Calculations on AgMnO2 (P63/mmc) with PBEsol (remark: not the ground state; doubtful: the run may have ended in a false, metastable or unconverged electronic or spin state) yield a N(EF) of 0.739 states/eV per atom, a spin polarization around the Fermi energy of 47.95 % and a largest on-site spin moment of 3.539 μ_B.
With r2SCAN, we obtain for hexagonal CaGa2 (P6/mmm, #191) (started as P-3m1) a N(EF) of 0.425 states/eV per atom and a ⟨vF⟩ of 7.279 10⁵ m/s.
Calculations on hexagonal MoReTe4 (P-6m2, #187) with r²SCAN+rVV10 yield a N(EF) of 0.363 states/eV per atom, a spin polarization around the Fermi energy of 80.91 % and a largest on-site spin moment of 1.017 μ_B.
Calculations on cubic perovskite SrNbO3 (Pm-3m) (+2.4% biaxial strain in the (001) plane) with PBE (remark: doubtful: the k-mesh, or the interpolation on it, may be too coarse) yield a N(EF) of 0.265 states/eV per atom.
Calculations on hexagonal AsCu3Mn3P2 (P-62m, #189) with PBE (remark: not the ground state) yield a N(EF) of 0.639 states/eV per atom, a spin polarization around the Fermi energy of -16.88 % and a largest on-site spin moment of 2.987 μ_B.
Calculations on Sb (Pm-3m) (at 1.5 GPa) with PBE yield a N(EF) of 0.477 states/eV per atom and a ⟨vF⟩ of 16.11 10⁵ m/s.
With LDA, we obtain for Ag (Fm-3m) a N(EF) of 0.258 states/eV per atom, a ⟨vF⟩ of 14.39 10⁵ m/s, a G_VRH of 37.41 GPa, a Young's modulus E in the Hill approximation of 103.0 GPa, an elastic constant C11 of 165.0 GPa and an elastic constant C12 of 125.4 GPa. When Ag (Fm-3m) is measured, the shear modulus is 29.5 GPa, the Young's modulus is 78 GPa, the C11 is 124 GPa (fcc, 298 K) and the C12 is 90 GPa (fcc, single crystal).
Calculations on orthorhombic AlMo2Ni (Pmm2, #25) (at 8 GPa) with PBEsol yield a N(EF) of 1.084 states/eV per atom and a ⟨vF⟩ of 2.376 10⁵ m/s.
With PBE, we obtain for body-centered cubic tungsten a N(EF) of 0.419 states/eV per atom and a ⟨vF⟩ of 8.326 10⁵ m/s.
With PBE, we obtain for a two-dimensional structure of Br4FeMn (on the lattice of MnFeCl4) a N(EF) of 0.859 states/eV per atom, a spin polarization around the Fermi energy of -100 % and a largest on-site spin moment of 4.463 μ_B.
Calculations on TaNbS8 (P422) with PBEsol yield a N(EF) of 0.211 states/eV per atom, a G_VRH of 55.53 GPa, a Young's modulus E in the Hill approximation of 133.3 GPa, an elastic constant C11 of 173.7 GPa, an elastic constant C12 of 34.63 GPa and an elastic constant C13 of 18.70 GPa.
With PBE, we obtain for monoclinic C2N3Nb3Zr2 (Cm, #8) (+3% uniaxial strain along [100]) a N(EF) of 0.364 states/eV per atom.
Calculations on hexagonal SSeSn (P63mc, #186) (on the lattice of WSSe) with LDA+SOC yield a N(EF) of 0.547 states/eV per atom.
Calculations on trigonal B2NSb (P3m1, #156) (-1% biaxial strain in the (0001) plane) with PBE yield a N(EF) of 0.226 states/eV per atom, an E(ε) − E(0) of 1.867 meV/atom and an average in-plane stress (σxx + σyy)/2 (tensile > 0) of -2.323 GPa.
Calculations on tetragonal Ag4CsSe3 (P4/mmm, #123) with LDA yield a N(EF) of 0.379 states/eV per atom.
With LDA, we obtain for orthorhombic ordered Sn0.5Ge0.5Te (Pmn21, #31) (at 4 GPa) a N(EF) of 0.076 states/eV per atom.